First-principles data

[DFT-HSE06] Ca₄PdAu₂Ag (space group R3̄m, No. 166), (112̄0) face, d_slab = 5.0 Å: calculated bandgap = 0.00 eV
[r2SCAN+SOC] TaNbInC (space group P6̄m2, No. 187), (112̄0) face, d_slab = 7.9 Å: calculated bandgap = 0.00 eV
[DFT-r2SCAN] 9R Li (space group R-3m), (0001) surface, 7.4 Å film: calculated bandgap = 0.00 eV; vs experiment: bulk Li (R-3m): band gap = 0 eV (a metal, no gap)
[HSEsol] UTcC₂ (space group Pnma, No. 62), (001) face, d_slab = 16.4 Å: calculated bandgap = 0.00 eV
[vdW-DF2] LaAgOSe (space group P4/nmm, No. 129), (100) face, d_slab = 6.1 Å: calculated bandgap = 0.45 eV
[HISS] NiAs-type cobalt(II) sulfide (space group P6₃/mmc, No. 194), (101̄0) face, d_slab = 8.6 Å: calculated bandgap = 0.00 eV
[TM] MoAl4 (space group I4/m): calculated bandgap = 0.00 eV
[DFT-r2SCAN] Sn₅GeN₈ (space group R3̄m, No. 166): calculated bandgap = 0.73 eV
[v2-sregTM] Te₆As₃P₅ (space group Pm, No. 6): calculated bandgap = 0.00 eV
[HSE03] HfSn₂SiO₈ (space group Immm, No. 71), (010) face, d_slab = 9.8 Å: calculated bandgap = 2.42 eV
[r2SCAN+rVV10] Ni₂CuAl₅ (space group R3m, No. 160): calculated bandgap = 0.00 eV
[DFT-HSE06] Ga₂Al₃P₅ (space group R3m, No. 160), (112̄0) face, d_slab = 5.8 Å: calculated bandgap = 1.16 eV
[DFT-r2SCAN] NiCu₅ (space group C2/m, No. 12), (100) face, d_slab = 3.8 Å: calculated bandgap = 0.00 eV
[DFT-HSE06] CdSnAsSb (space group Cc, No. 9), (010) face, d_slab = 4.5 Å: calculated bandgap = 1.40 eV
[DFT-HSE06] BaCa₂Mg₂In₂ (space group R3̄m, No. 166), (112̄0) face, d_slab = 12.7 Å: calculated bandgap = 0.00 eV
[HISS+SOC] InSnSb (space group P3m1, No. 156): calculated bandgap = 0.00 eV
[DFT-r2SCAN] Rb2RhCo2S4 (space group Fmmm), (110) surface, 4.9 Å film: calculated bandgap = 0.56 eV
[DFT-r2SCAN] YPt₂Sn (space group P6₃/mmc, No. 194), (101̄0) face, d_slab = 3.9 Å: calculated bandgap = 0.00 eV
[PBEsol+U] ErAgTe₂ (space group P4̄2₁m, No. 113), (001) face, d_slab = 9.4 Å (remark: doubtful: the gap is so narrow that the bands may be crossed or inverted): calculated bandgap = 0.14 eV
[N12] scandium monoxide (space group R3̄m, No. 166), (112̄0) face, d_slab = 6.6 Å: calculated bandgap = 0.00 eV
[DFT-HSE06] Y₄AlCl₅ (space group C2/m, No. 12): calculated bandgap = 0.00 eV
[rVV10] diindium pentatelluride(II) (space group C2/c, No. 15), sheet, 1 layer thick: calculated bandgap = 1.02 eV
[MS-PBEl] tin(II) bromide (space group P3̄m1, No. 164): calculated bandgap = 2.16 eV; vs experiment: SnBr2 (Pnma): band gap = 3.4 eV
[DFT-PBEsol] magnesium orthosilicate (space group P3̄m1, No. 164): calculated bandgap = 4.68 eV; vs experiment: Mg2SiO4 (forsterite, Pnma): band gap = 8.8 eV
[HSEsol] Rb₂NaRhCl₆ (space group P3̄m1, No. 164): calculated bandgap = 3.53 eV
[HISS] Co₂AlSi, (110) film, around 8 Å in thickness, indices relative to the ordered structure's axes: calculated bandgap = 0.00 eV
[DFT-PBEsol] Ti₂VSi₂ (space group P4/mbm, No. 127): calculated bandgap = 0.00 eV
[HISS] TiTaNiAu (space group P4mm), (110) surface, 9.0 Å film: calculated bandgap = 0.00 eV
[DFT-r2SCAN] Si₂CGe (space group Fmm2, No. 42), (100) face, d_slab = 5.2 Å: calculated bandgap = 0.29 eV
[DFT-HSE06] RuFe₂Al₃ (space group P4/mmm, No. 123), (110) face, d_slab = 4.1 Å: calculated bandgap = 0.00 eV
[GLLB-SC] TlCl2Br (space group Cm), sheet, 2 layers: calculated bandgap = 3.54 eV
[HISS] ScHfZn2 (space group Fm-3m), (110) surface, 4.6 Å film: calculated bandgap = 0.00 eV